First-principles data

CdI2-type TiTe2, biaxially strained by -3% in the (11-20) plane, cell otherwise fixed by HSE06+D3(BJ) → calculated bandgap 0.00 eV [lab value: unstrained TiTe2 (P-3m1): band gap 0 eV (metallic, no gap)]
K2CdSiTe4 (Fmm2) by hybrid DFT (HSE06) → calculated bandgap 1.38 eV